Computed values

crystal	space group	system	functional	remark	result	experiment
tetragonal TaVRh₂	P4/mmm	-	DFT-r2SCAN	-	lattice constant a 2.787 Å; lattice constant c 3.742 Å; density 12.50 g/cm³; mean distance to the nearest neighbour 2.717 Å; mean distance from V to its 12 nearest neighbours 2.741 Å; mean distance from Ta to its 12 nearest neighbours 2.741 Å	-
monoclinic ScInS₃	P2₁/m	-	HSE06+D3	-	lattice constant a 6.475 Å; lattice constant b 3.847 Å; lattice constant c 10.04 Å; density 3.438 g/cm³; mean distance to the nearest neighbour 2.462 Å; β of the conventional cell 98.82 °	-
Ga3N2As	P3m1	-	DFT-PBEsol	-	lattice constant a 3.415 Å; lattice constant c 17.34 Å; density 5.918 g/cm³; mean distance to the nearest neighbour 2.054 Å	-
orthorhombic bromine chloride (BrCl)	Cmcm	-1% (100) biaxial strain	HSE06+D3	-	lattice constant a 7.010 Å; lattice constant b 4.874 Å; lattice constant c 7.567 Å; density 2.963 g/cm³; mean distance to the nearest neighbour 2.369 Å; shortest distance from Cl to its first shell of neighbours 2.369 Å	-
B2 MnPd	Pm3̄m	-	DFT-r2SCAN	not the ground state	lattice constant a 3.111 Å; density 8.901 g/cm³; mean distance to the nearest neighbour 2.694 Å; shortest distance from Pd to its first shell of neighbours 2.694 Å; longest distance from Pd to its first shell of neighbours 2.694 Å	a = 3.15 Å (diffraction)
α-tin(II) sulfide	-	pressure: 4 GPa	DFT-r2SCAN	-	lattice constant a 10.94 Å; lattice constant b 3.928 Å; lattice constant c 4.253 Å; density 5.479 g/cm³; mean distance to the nearest neighbour 2.614 Å; shortest distance from Sn to its first shell of neighbours 2.614 Å	SnS (Pnma): a = 11.4, b = 4.091, c = 4.21 Å (diffraction, on the paper's own axes); SnS (herzenbergite, GeS type, Pnma) at ambient pressure: density 5.197 g/cm³ (298 K, X-ray diffraction)
orthorhombic copper zinc silicon sulfide (Cu₂ZnSiS₄)	Pmn2₁	-	DFT-r2SCAN	-	lattice constant a 7.312 Å; lattice constant b 6.410 Å; lattice constant c 6.115 Å; density 4.042 g/cm³; mean distance to the nearest neighbour 2.199 Å; shortest distance from Zn to its first shell of neighbours 2.319 Å	a = 7.437, b = 6.4, c = 6.139 Å (296 K, diffraction, on the paper's own axes), density 3.94 g/cm³ (orthorhombic)
tetragonal TiNbWAl	I4̄m2	-	DFT-r2SCAN	-	lattice constant a 4.527 Å; lattice constant c 6.406 Å; density 8.893 g/cm³; mean distance to the nearest neighbour 2.773 Å; mean distance from Nb to its 8 nearest neighbours 2.773 Å	-
monoclinic BaCaH₂O₂At₂	Cm	-	DFT-HSE06	-	lattice constant a 12.76 Å; lattice constant b 4.422 Å; lattice constant c 7.811 Å; density 5.057 g/cm³; mean distance to the nearest neighbour 1.893 Å; β of the conventional cell 109.8 °	-
SrAgSi3	I4mm	+2.4% biaxial strain in the (110) plane	DFT-r2SCAN	-	lattice constant a 4.396 Å; lattice constant c 10.49 Å; density 4.586 g/cm³; mean distance to the nearest neighbour 2.698 Å; shortest distance from Ag to its first shell of neighbours 2.597 Å; longest distance from Ag to its first shell of neighbours 2.610 Å	-
In	I4/mmm	+1.6% uniaxial strain along [110]	DFT-r2SCAN	-	lattice constant a 3.229 Å; lattice constant c 5.066 Å; density 7.219 g/cm³; mean distance to the nearest neighbour 3.229 Å; shortest distance from In to its first shell of neighbours 3.229 Å; longest distance from In to its first shell of neighbours 3.425 Å	unstrained In (bct, I4/mmm): a = 3.251, c = 4.947 Å (293 K); unstrained In (distorted fcc, I4/mmm): density 7.3 g/cm³
tetragonal CoNi₅	P4/mmm	uniaxial strain ε = -0.8% along [110]	DFT-r2SCAN	-	lattice constant a 2.448 Å; lattice constant c 10.55 Å; density 9.261 g/cm³; mean distance to the nearest neighbour 2.448 Å; shortest distance from Ni to its first shell of neighbours 2.448 Å; longest distance from Ni to its first shell of neighbours 2.481 Å	-
LaCr2Si2C	P4/mmm	+0.5% uniaxial strain along [001]	DFT-r2SCAN	-	lattice constant a 3.998 Å; lattice constant c 5.461 Å; density 5.919 g/cm³; mean distance to the nearest neighbour 2.271 Å; shortest distance from Si to its first shell of neighbours 2.450 Å; longest distance from Si to its first shell of neighbours 3.162 Å	unstrained LaCr2Si2C (P4/mmm): a = 4.063, c = 5.43 Å (polycrystal, powder XRD)
Hf2CrMn3	R-3m	-	DFT-r2SCAN	doubtful	lattice constant a 5.189 Å; lattice constant c 11.98 Å; density 10.23 g/cm³; mean distance to the nearest neighbour 2.636 Å; shortest distance from Hf to its first shell of neighbours 2.915 Å; longest distance from Hf to its first shell of neighbours 3.161 Å	-
Be4SeTe3	P-4m2	at 2 GPa	DFT-r2SCAN	-	lattice constant a 3.887 Å; lattice constant c 10.94 Å; density 5.000 g/cm³; mean distance to the nearest neighbour 2.361 Å; shortest distance from Te to its first shell of neighbours 2.406 Å; longest distance from Te to its first shell of neighbours 2.411 Å	-
tetragonal V₂Sn	I4/mmm	pressure: 3 GPa	DFT-r2SCAN	-	lattice constant a 3.235 Å; lattice constant c 8.822 Å; density 7.936 g/cm³; mean distance to the nearest neighbour 2.628 Å; shortest distance from V to its first shell of neighbours 2.555 Å; longest distance from V to its first shell of neighbours 2.812 Å	-
orthorhombic Ca₆Cu₂AuBi₃	Immm	-	DFT-r2SCAN	-	lattice constant a 5.326 Å; lattice constant b 7.537 Å; lattice constant c 15.99 Å; density 6.164 g/cm³; mean distance to the nearest neighbour 3.248 Å	-
monoclinic In₄N₂PAs	Cm	-	DFT-r2SCAN	-	lattice constant a 13.13 Å; lattice constant b 3.855 Å; lattice constant c 6.712 Å; density 5.881 g/cm³; mean distance to the nearest neighbour 2.284 Å; β of the conventional cell 99.64 °	-
monoclinic SnGe₂	C2/m	-	DFT-PBEsol	-	lattice constant a 7.311 Å; lattice constant b 12.71 Å; lattice constant c 4.176 Å; density 5.501 g/cm³; mean distance to the nearest neighbour 2.528 Å; mean distance from Sn to its 4 nearest neighbours 2.711 Å	-
beta-tellurium trioxide	-	+2.4% (0001) biaxial strain	DFT-r2SCAN	-	lattice constant a 5.054 Å; lattice constant c 12.87 Å; density 6.144 g/cm³; mean distance to the nearest neighbour 1.918 Å; shortest distance from Te to its first shell of neighbours 1.918 Å; longest distance from Te to its first shell of neighbours 1.918 Å	unstrained TeO3 (R-3c): a = 4.896, c = 13.022 Å (diffraction), density 5.07 g/cm³
orthorhombic Ta₂Ru₃	Fmmm	-	DFT-r2SCAN	-	lattice constant a 4.474 Å; lattice constant b 4.475 Å; lattice constant c 15.60 Å; density 14.14 g/cm³; mean distance to the nearest neighbour 2.624 Å; mean distance from Ta to its 8 nearest neighbours 2.682 Å	-
monoclinic TeSe₂	C2	pressure: 2 GPa	r²SCAN+D3(BJ)	doubtful: two programs disagree under rev-vdW-DF2	lattice constant a 7.234 Å	-
tetragonal Co₂Ni₃Ag	P4/mmm	-0.75% (001) biaxial strain	DFT-r2SCAN	-	lattice constant a 2.552 Å; lattice constant c 10.77 Å; density 9.508 g/cm³; mean distance to the nearest neighbour 2.449 Å; shortest distance from Ni to its first shell of neighbours 2.414 Å; longest distance from Ni to its first shell of neighbours 2.751 Å	-
tetragonal SnCd₄Se₅	I4̄	+2% (001) biaxial strain	DFT-r2SCAN	-	lattice constant a 10.06 Å; lattice constant c 6.084 Å; density 5.197 g/cm³; mean distance to the nearest neighbour 2.691 Å; shortest distance from Se to its first shell of neighbours 2.667 Å; longest distance from Se to its first shell of neighbours 2.901 Å	-